compound & symmetry & case & functional & remark & calculated VBM–CBM gap [eV] & measured \\
\hline
SnWO5 & C2 & +3% uniaxial strain along [010] & optPBE-vdW & - & 2.4 & - \\
Pt1 S8 Ti3 & R-3m & +4.5% biaxial strain in the (0001) plane & rev-vdW-DF2 & doubtful: the gap is so narrow that the bands may be crossed or inverted & 0.1 & - \\
Ni1 P2 Si1 & P-4m2 & +1% biaxial strain in the (001) plane, other dimensions held & HSE06 & - & 0.0 & - \\
In3 Ni2 & P-3m1 & -1.5% uniaxial strain along [11-20] & WC & - & 0.0 & - \\
Fe7 Ni1 & Fm-3m & - & OFR2 & not the ground state & 0.0 & - \\
MnFe3Co3Pt & Pmm2 & +2.4% biaxial strain in the (010) plane, other dimensions held & BEEF-vdW & - & 0.0 & - \\
In2 Mo1 O6 & I-42m & - & HSE06 & - & 3.5 & - \\
Li1 Pt1 Sn1 & F-43m & - & HSE06 & - & 0.0 & - \\
Al2 Ga3 N6 Sc1 & C222 & - & RS-DDH & - & 4.3 & - \\
ordered Mg0.25Zn0.25Hg0.5Se0.25Te0.75 & Amm2 & - & PBEsol & - & 0.2 & - \\
Se1 Te1 Ti3 & Cmcm & on the lattice of V3TeSe & rev-vdW-DF2 & - & 0.0 & - \\
As2 Cr3 O2 Sr2 & I4/mmm & spins ferromagnetic & HSE06 & - & 0.0 & - \\
As1 Br2 Ca3 Cl1 & P4/mmm & - & HLE16 & - & 2.2 & - \\
ZnS & P3m1 & - & r2SCAN & - & 2.7 & ZnS (phase not stated): band gap 3.67 eV (bulk) \\
Cl5 Ge2 H6 Se1 Ta1 & Cmc21 & - & rVV10 & - & 2.3 & - \\
PbTaNO2 & P4/mmm & - & r2SCAN & - & 0.7 & - \\
S2 Ti1 & - & 2D sheet & HSE06 & - & 0.8 & - \\
Rh6MnCuGa8 & I4/mmm & - & PBEsol+DMFT & - & 0.0 & - \\
ordered Y3Ag2Al0.5Ga0.5 & C2/m & - & HSE06 & - & 0.0 & - \\
Mg2Zn4Se5Te & Cm & - & HSE06 & - & 2.0 & - \\
Mo1 S8 V2 & Cmm2 & at 1 GPa & rev-vdW-DF2 & - & 0.0 & - \\
C1 N2 V3 W1 & Imm2 & - & revTPSS & - & 0.0 & - \\
La2 O6 Pt1 Zn1 & R-3 & - & PBEsol & - & 1.8 & - \\
Cd6 S5 Te1 & R3 & - & optB86b-vdW & - & 0.8 & - \\
urea (CH4N2O) & P-421m & - & HSE06+D3 & - & 6.7 & optical gap 6.18 eV (optical data) \\
trirutile MgBi2O6 & - & -1% biaxial strain in the (001) plane & PBEsol & - & 0.0 & MgBi2O6 (P42/mnm): band gap 1.8 eV (approximate, n-type conducting) \\
O6 Sn1 Sr1 Ti2 & R3 & at 4 GPa & HSE06 & - & 3.0 & - \\
ordered Sn0.75Ge0.25SSe & P2/m & - & GW (G₀W₀@r²SCAN) & - & 1.4 & - \\
Ca4 O5 S3 Sn2 & Pm & -0.5% biaxial strain in the (001) plane & PBE0-1/3 & - & 3.2 & - \\
Cd2 Cu1 Sc1 Te4 & I-42m & - & HSE03 & - & 1.9 & - \\
D022 VAl3 & I4/mmm & +2% biaxial strain in the (110) plane & PBEsol+DMFT & - & 0.0 & - \\
Ba3ZrTi2O9 & Amm2 & +1% biaxial strain in the (001) plane & LAK & - & 2.6 & - \\